Formula, Space group, Case, Method, Remark, Result, measured
1T-PtS₂, -, "Sb atom occupying a S lattice site, x_Sb = 5.56%", DFT-HSE06, -, calculated largest Eg near the Fermi energy 0.405 eV; calculated HOMO-LUMO gap 0.000 eV, undoped PtS2 (P-3m1): band gap 0.95 eV
Cd₆SSe₃Te₂, Pm, "neutral antisite Se on the Te sublattice (site 1 of 2), 24-atom supercell", LMBJ, -, calculated largest Eg near the Fermi energy 1.423 eV; calculated HOMO-LUMO gap 1.423 eV, -
LiNbO3-type ZnSnO₃, R3c, -, N12, -, calculated largest Eg near the Fermi energy 1.664 eV; calculated HOMO-LUMO gap 1.664 eV, band gap 3.4 eV
Sn2GeSi2, P1, "Al substituting for Si (site 2 of 4), 1 in 12", DFT-r2SCAN, -, calculated largest Eg near the Fermi energy 0.357 eV; calculated HOMO-LUMO gap 0.000 eV, -
Sc₇CoCl₁₂, R-3, "neutral Cl interstitial, 40-atom supercell", LC-ωPBE, doubtful, calculated largest Eg near the Fermi energy 5.408 eV; calculated HOMO-LUMO gap 5.408 eV, -
Cs₂As₃, Fmmm, "neutral interstitial F, 30-atom supercell", DFT-HSE06, -, calculated largest Eg near the Fermi energy 0.994 eV; calculated HOMO-LUMO gap 0.000 eV, -
orthorhombic perovskite CaHfS₃, -, -, DFT-HSE06, -, calculated largest Eg near the Fermi energy 2.335 eV; calculated HOMO-LUMO gap 2.335 eV, -
SrTlSCl, R3m, "N substituting for S, 1 in 7", HISS, doubtful, calculated largest Eg near the Fermi energy 2.218 eV, -
MgCdHg6S8, P-42m, -, DFT-r2SCAN, -, calculated largest Eg near the Fermi energy 0.484 eV; calculated HOMO-LUMO gap 0.484 eV, -
Mg₅Zn₂O₇, Immm, "Ca atom occupying a Mg lattice site (site 1 of 3), x_Ca = 10%", DFT-HSE06, -, calculated largest Eg near the Fermi energy 4.719 eV; calculated HOMO-LUMO gap 4.719 eV, -
K₂PdO₂, Cmc2₁, "neutral Pd vacancy, 30-atom supercell", DFT-r2SCAN, -, calculated largest Eg near the Fermi energy 1.369 eV; calculated HOMO-LUMO gap 0.016 eV, -
Ga₂GeO₅, Pnnm, "Ta atom occupying a Ge lattice site, site fraction 1/4", DFT-HSE06, -, calculated largest Eg near the Fermi energy 4.115 eV; calculated HOMO-LUMO gap 0.000 eV, -
ordered TiCl₁.₅I₁.₅, P-62m, -, SCAN+rVV10, -, calculated largest Eg near the Fermi energy 0.560 eV; calculated HOMO-LUMO gap 0.560 eV, -
SnGeBi₄Te₈, -, nanosheet, N12-SX, -, calculated largest Eg near the Fermi energy 1.035 eV; calculated HOMO-LUMO gap 1.035 eV, -
ZnInNO, Pca2₁, "neutral antisite In on the Zn sublattice, 32-atom supercell", r²SCAN+D3(BJ), -, calculated largest Eg near the Fermi energy 0.378 eV; calculated HOMO-LUMO gap 0.000 eV, -
TeO3, R-3c, "Au substituting for Te, 12.5% Au", DFT-HSE06, -, calculated largest Eg near the Fermi energy 1.992 eV; calculated HOMO-LUMO gap 0.126 eV; total spin magnetic moment of the cell 1 Bohr magnetons; maximum spin magnetic moment on a single atom 0.133 Bohr magnetons, "undoped TeO3 (VF3-type rhombohedral (phase I, beta-TeO3), R-3c): band gap 3.25 eV (powder)"
Mg2CoWO6, R3, "Ag substituting for Mg (site 1 of 2), 1 in 8", DFT-HSE06, "doubtful: the run may have ended in a false, metastable or unconverged electronic or spin state", calculated largest Eg near the Fermi energy 1.938 eV; calculated HOMO-LUMO gap 1.938 eV; total spin magnetic moment of the cell 9 Bohr magnetons; maximum spin magnetic moment on a single atom 2.703 Bohr magnetons, -
kyanite (Al₂SiO₅), -, "In atom occupying an Al lattice site (site 2 of 4), site fraction 1/8", GW (G₀W₀@HSE06), -, calculated largest Eg near the Fermi energy 8.241 eV; calculated HOMO-LUMO gap 8.241 eV, "undoped Al2SiO5 (kyanite, P-1): band gap 9.4 eV (300 K, normal-incidence specular reflectance)"
SnGe₂Si₄, C2, "B atom occupying a Si lattice site (site 2 of 8), site fraction 1/16", DFT-HSE06, -, calculated largest Eg near the Fermi energy 0.224 eV; calculated HOMO-LUMO gap 0.000 eV, -
H₂InPO₅, P-1, -, DFT-PBEsol, -, calculated largest Eg near the Fermi energy 3.589 eV; calculated HOMO-LUMO gap 3.589 eV, -
ordered In₀.₈₇₅Ga₀.₁₂₅Se, P3m1, -, r²SCAN+D3(BJ), -, calculated largest Eg near the Fermi energy 0.768 eV; calculated HOMO-LUMO gap 0.768 eV, -
ramsdellite TiO2, Pnma, "Se substituting for O (site 1 of 2), 1 in 16", DFT-PBEsol, -, calculated largest Eg near the Fermi energy 1.422 eV; calculated HOMO-LUMO gap 1.422 eV, undoped TiO2 (phase not stated): band gap 3.0 eV (298 K)
ZrV2O7, Pa-3, "Re substituting for Zr, 1 in 4", r²SCAN+rVV10, -, calculated largest Eg near the Fermi energy 2.269 eV; calculated HOMO-LUMO gap 0.000 eV, "undoped ZrV2O7 (Pa-3): optical gap 2.05 eV (ceramic, 298 K, UV-vis absorption)"
CsFeF₄, Pbcm, "Rb atom occupying a Cs lattice site, site fraction 1/4", DFT-HSE06, not the ground state, calculated largest Eg near the Fermi energy 3.745 eV; calculated HOMO-LUMO gap 3.745 eV; total spin magnetic moment of the cell 20 Bohr magnetons; maximum spin magnetic moment on a single atom 4.374 Bohr magnetons, -